We ran G0W0 with spin-orbit coupling on MgGa2SiN4 in I-42m and found that its computed VBM–CBM gap is 4.7 eV.
We ran HSE06 hybrid DFT on orthorhombic Dy5 Ru2 Te2 in Cmce, orthorhombic (remark: 4f levels left out) and found that its computed VBM–CBM gap is 0.0 eV.
When alpha-HgS is calculated with HSE06 hybrid DFT, the computed VBM–CBM gap is 2.2 eV. As measured, HgS (P3121) has a band gap of 2.0 eV (red form).
We ran r2SCAN meta-GGA on rhombohedral Ca1 S1 Te1 Zn1 in R3m, rhombohedral and found that its computed VBM–CBM gap is 2.2 eV.
We ran HSE06 hybrid DFT on hexagonal Ag1 S2 Ta1 in P6₃/mmc, hexagonal and found that its computed VBM–CBM gap is 0.0 eV.
When orthorhombic Nb1 O4 Sc1 in Cmcm, orthorhombic is calculated with G0W0 with spin-orbit coupling, the computed VBM–CBM gap is 4.1 eV. When Nb1 O4 Sc1 (monoclinic wolframite-type, P2/c) is measured, the band gap is 4.8 eV (powder, UV-vis diffuse reflectance).
We ran rev-vdW-DF2 on rhombohedral Ba2 Cu1 Ga1 in R3m, rhombohedral and found that its computed VBM–CBM gap is 0.0 eV.
We ran r2SCAN meta-GGA on monoclinic Hf4 N8 Sc3 in C2/m, monoclinic and found that its computed VBM–CBM gap is 0.0 eV.
We ran HSE06 hybrid DFT on chalcopyrite CdSiAs₂ and found that its computed VBM–CBM gap is 1.5 eV. In the lab, CdSiAs2 (I-42d) shows a band gap of 1.55 eV (chalcopyrite).
When tetragonal Fe9 La1 Si4 in I4/mcm, tetragonal is calculated with r2SCAN meta-GGA, the computed VBM–CBM gap is 0.0 eV.
When CuAu-I ordered In₀.₅Ga₀.₅As is calculated with DD-RSH-CAM with spin-orbit coupling, the computed VBM–CBM gap is 0.8 eV. In experiments on In0.5Ga0.5As (alloy), the band gap is 0.8 eV (polycrystal, 100 K, direct, n = 5e16 to 2.5e18 cm-3, photoconductivity).
We ran HSE06 hybrid DFT on orthorhombic C1 Cl1 F3 in Cmc2₁, orthorhombic and found that its computed VBM–CBM gap is 8.3 eV.
When Ag2HgSnTe4 in I-42m is calculated with r2SCAN meta-GGA (remark: without spin-orbit coupling), the computed VBM–CBM gap is 0.0 eV.
When Sr2Sn in Pnma is calculated with G0W0 with spin-orbit coupling, the computed VBM–CBM gap is 0.7 eV.
We ran r2SCAN meta-GGA on cubic Te1 Zr7 in Fm3̄m, cubic and found that its computed VBM–CBM gap is 0.0 eV.
When TiSnS2 in R-3m is calculated with r2SCAN meta-GGA, the computed VBM–CBM gap is 0.0 eV.
We ran r2SCAN meta-GGA on rhombohedral Be1 Cu4 Hf1 in R3m, rhombohedral and found that its computed VBM–CBM gap is 0.0 eV.
We ran rev-vdW-DF2 on hexagonal Li1 N2 in P6₃/mmc, hexagonal and found that its computed VBM–CBM gap is 0.0 eV.
We ran HSE06 hybrid DFT on zircon-type TbPO₄ (remark: 4f levels left out) and found that its computed VBM–CBM gap is 7.9 eV.
When hexagonal K1 P1 Zn1 in P6₃/mmc, hexagonal is calculated with DD-r2SCANH with spin-orbit coupling, the computed VBM–CBM gap is 2.0 eV.
We ran r2SCAN+U on triclinic Fe2 Ge1 O5 in P1̄, triclinic and found that its computed VBM–CBM gap is 2.0 eV.
When tetragonal ordered CdTe₀.₂₅Se₀.₂₅S₀.₅ in I4̄, tetragonal is calculated with HSE06 hybrid DFT, the computed VBM–CBM gap is 1.7 eV.
When Sr2P6O17 in P21 is calculated with HSE06 hybrid DFT, the computed VBM–CBM gap is 7.5 eV.
We ran HSE06 hybrid DFT on tetragonal ordered Cs₀.₅Na₀.₅F in P4/nmm, tetragonal and found that its computed VBM–CBM gap is 7.9 eV.
When orthorhombic Cd1 O4 Se1 in Pmn2₁, orthorhombic is calculated with HSE06 hybrid DFT, the computed VBM–CBM gap is 4.2 eV.
When cubic Cu6 Mn1 Nb1 Se8 in F4̄3m, cubic is calculated with HSE06 hybrid DFT, the computed VBM–CBM gap is 0.6 eV.
When triclinic Nb2 Se9 in P1̄, triclinic is calculated with HSE06 hybrid DFT, the computed VBM–CBM gap is 1.5 eV.
We ran DD-r2SCANH with spin-orbit coupling on Mg2Ge3O8 in P63mc and found that its computed VBM–CBM gap is 6.4 eV.
We ran HSE06 hybrid DFT on Ca3GaN3 in P63/m and found that its computed VBM–CBM gap is 1.9 eV.
We ran DD-r2SCANH with spin-orbit coupling on Pd2S3 in Pmmn and found that its computed VBM–CBM gap is 0.9 eV.
When tetragonal Al1 Cu1 Hg2 S4 in I4̄2m, tetragonal is calculated with DD-RSH-CAM with spin-orbit coupling, the computed VBM–CBM gap is 1.8 eV.
When Mg3CdSe4 in Pmn21 is calculated with G0W0 with spin-orbit coupling, the computed VBM–CBM gap is 3.8 eV.